DFT results

Experimentally, VLuO4 (I41/amd) has a volume of 12.80 Å³/atom (298 K, diffraction).
Q: What does r²SCANh give for zircon-type VLuO₄ in I4₁/amd?
A: The volume per atom is 12.7 Å³ per atom.

Task: estimate the DFT (r2SCAN) result for Er3Pt2Si3 in Cmcm.
Answer: volume per atom 19.0 Å³ per atom